First-principles data

A neutral Pt vacancy in LaPt4In (space group F-43m) (24-atom cell) was studied in DFT (PBEsol), where its electronic density of states near the Fermi level (within about 0.4 eV) equals 0.445 states/eV per atom.

Within DFT-LDA, intermetallic Be₅Hf (space group P6/mmm, no. 191) is found to have an electronic density of states near the Fermi level (within about 0.4 eV) of 0.219 states/eV per atom.

Within r2SCAN+rVV10, Sn2SSeTe2 (space group P3m1) is found to have an electronic density of states near the Fermi level (within about 0.4 eV) of 0.305 states/eV per atom.

Sulfur-site chlorine (Cl_S) (site 4 of 7) in ordered WVS₃.₅Se₀.₅ (space group Pm, no. 6) (7.14% Cl) was studied in PBE+D3(BJ) (remark: doubtful), where its electronic density of states near the Fermi level (within about 0.4 eV) equals 0.369 states/eV per atom.

Within r2SCAN+rVV10, a neutral Au-on-P antisite (next to 1 Au and 3 Tl) in TlAuP2 (space group R3m) (28-atom cell) is found to have an electronic density of states near the Fermi level (within about 0.4 eV) of 0.479 states/eV per atom.

A neutral carbon vacancy defect (Vac_C) in rock salt TaC (32-atom cell) was studied in DFT (PBEsol), where its electronic density of states near the Fermi level (within about 0.4 eV) equals 0.323 states/eV per atom.

The neutral copper interstitial (Cuᵢ) in MoO₃ (molybdenum oxide) (space group Pm3̄m, no. 221) (32-atom cell) was studied in AM05, where its electronic density of states near the Fermi level (within about 0.4 eV) equals 0.257 states/eV per atom.

Within DFT (r2SCAN), arsenic-site phosphorus (P_As) in CuPt-ordered GaAs₀.₅Sb₀.₅ (space group R3m, no. 160) (1 in 7) (remark: doubtful) is found to have an electronic density of states near the Fermi level (within about 0.4 eV) of 0.021 states/eV per atom.

Within DFT (PBEsol), a neutral Pt-on-Cu antisite in PtCuAl4 (space group P4/mmm) (24-atom cell) is found to have an electronic density of states near the Fermi level (within about 0.4 eV) of 0.360 states/eV per atom.

bcc Fe (space group Im-3m) was studied in DFT (PBE), where its electronic density of states near the Fermi level (within about 0.4 eV) equals 0.921 states/eV per atom, its near-EF spin polarization equals 33.39 % and its largest local magnetic moment (spin contribution) equals 2.205 Bohr magnetons. In experiments on it, the ordered moment is 2.2 μB (for Fe, neutron scattering).

Within DFT (r2SCAN), a neutral titanium vacancy defect (Vac_Ti) in TiSi (titanium silicide) (space group Cmmm, no. 65) (32-atom cell) is found to have an electronic density of states near the Fermi level (within about 0.4 eV) of 0.590 states/eV per atom.

Ir₂NiSi₆ (iridium nickel silicide) (space group C2/m, no. 12) was studied in DFT (PBEsol), where its electronic density of states near the Fermi level (within about 0.4 eV) equals 0.265 states/eV per atom.

Within DFT (r2SCAN), nitrogen-site carbon (C_N) in ordered Ta₀.₅Nb₀.₅N (space group P6̄m2, no. 187) (1 in 24) is found to have an electronic density of states near the Fermi level (within about 0.4 eV) of 0.197 states/eV per atom.

Within rev-vdW-DF2, GeSb₂Te₄ (space group R3̄m, no. 166) is found to have an electronic density of states near the Fermi level (within about 0.4 eV) of 0.442 states/eV per atom.

A two-dimensional crystal of Sn₂Ge₂Se₇O was studied in PW91, where its electronic density of states near the Fermi level (within about 0.4 eV) equals 0.187 states/eV per atom.

Within WC, Cd substituting for In in LuAu2In (space group Fm-3m) (1 in 8) is found to have an electronic density of states near the Fermi level (within about 0.4 eV) of 0.388 states/eV per atom.

Within DFT (PBEsol), InBAs₂ (space group P3m1, no. 156) is found to have an electronic density of states near the Fermi level (within about 0.4 eV) of 0.187 states/eV per atom.

Ti₂P (titanium phosphide) (space group P6̄2m, no. 189) was studied in DFT (PBEsol), where its electronic density of states near the Fermi level (within about 0.4 eV) equals 0.764 states/eV per atom.

A neutral titanium vacancy defect (Vac_Ti) in TiWN (titanium tungsten nitride) (space group P3m1, no. 156) (27-atom cell) was studied in DFT (PBEsol) (remark: doubtful: the average over energy may be far from the value at the Fermi level itself, and can even change the other way), where its electronic density of states near the Fermi level (within about 0.4 eV) equals 0.403 states/eV per atom.

Silicon-site gallium (Ga_Si) (site 7 of 8) in Si₄GeC (space group Pm, no. 6) (1 in 24) was studied in DFT (PBEsol) (remark: doubtful), where its electronic density of states near the Fermi level (within about 0.4 eV) equals 0.185 states/eV per atom.

A neutral bromine vacancy defect (Va_Br) in V₂ScN₂Br (space group P6̄m2, no. 187) (24-atom cell) was studied in DFT (PBEsol), where its electronic density of states near the Fermi level (within about 0.4 eV) equals 0.765 states/eV per atom, its near-EF spin polarization equals 9.95 %, its total magnetic moment per cell equals 5.731 Bohr magnetons and its largest local magnetic moment (spin contribution) equals 0.966 Bohr magnetons.

Within DFT (r2SCAN), intermetallic Ru₃RhCo₂Al₆ (space group P2/m, no. 10) is found to have an electronic density of states near the Fermi level (within about 0.4 eV) of 0.436 states/eV per atom.

Selenium-site phosphorus (P_Se) in VScSe₂Te₂ (space group P6̄m2, no. 187) (1 in 8) was studied in PBE+D3(BJ), where its electronic density of states near the Fermi level (within about 0.4 eV) equals 0.619 states/eV per atom, its near-EF spin polarization equals -2.50 %, its total magnetic moment per cell equals 2.5 Bohr magnetons and its largest local magnetic moment (spin contribution) equals 0.739 Bohr magnetons.

GePbSi2C3Sn (space group Cm) was studied in DFT (PBEsol), where its electronic density of states near the Fermi level (within about 0.4 eV) equals 0.109 states/eV per atom and its mixing energy relative to GeSi₃C₃Sn and GePb₃C₃Sn in the Cm structure equals 52.00 meV/atom.

In₆N₅P (space group P3m1, no. 156) was studied in DFT (PBEsol), where its electronic density of states near the Fermi level (within about 0.4 eV) equals 0.073 states/eV per atom.

Nickel-site cobalt (Co_Ni) (next to 3 Au, 1 Cu, 6 Ni and 4 Sn) in intermetallic Ni₄AuCuSn₂ (space group R3̄m, no. 166) (6.25% Co) was studied in DFT (PBEsol), where its electronic density of states near the Fermi level (within about 0.4 eV) equals 0.589 states/eV per atom.

Within DFT (PBEsol), intermetallic Au₂CuSn₃ (space group P3̄m1, no. 164) is found to have an electronic density of states near the Fermi level (within about 0.4 eV) of 0.343 states/eV per atom.

A neutral lanthanum vacancy defect (Vac_La) in rock salt LaSb (space group Fm3̄m, no. 225) (32-atom cell) was studied in DFT-LDA, where its electronic density of states near the Fermi level (within about 0.4 eV) equals 0.359 states/eV per atom.

intermetallic RhCo (space group P6̄m2, no. 187) was studied in LDA (VWN), where its electronic density of states near the Fermi level (within about 0.4 eV) equals 1.344 states/eV per atom, its near-EF spin polarization equals -0.54 % and its largest local magnetic moment (spin contribution) equals 1.754 Bohr magnetons.

Within DFT (PBE), neutral nickel on the germanium site (Ni_Ge) (next to 3 Ir, 1 Ni and 5 Pd) in IrPd₂NiGe₂ (iridium palladium nickel germanide) (space group P2₁/m, no. 11) (24-atom cell) is found to have an electronic density of states near the Fermi level (within about 0.4 eV) of 0.609 states/eV per atom, a near-EF spin polarization of -2.86 %, a total magnetic moment per cell of 0.962 Bohr magnetons and a largest local magnetic moment (spin contribution) of 0.465 Bohr magnetons.

Within WC, S substituting for P in MoP (space group P-6m2) (25% S) is found to have an electronic density of states near the Fermi level (within about 0.4 eV) of 0.400 states/eV per atom.

W substituting for V (next to 4 C and 2 N) in V2CN (space group P4/mmm) (1 in 16) was studied in DFT (r2SCAN), where its electronic density of states near the Fermi level (within about 0.4 eV) equals 0.662 states/eV per atom.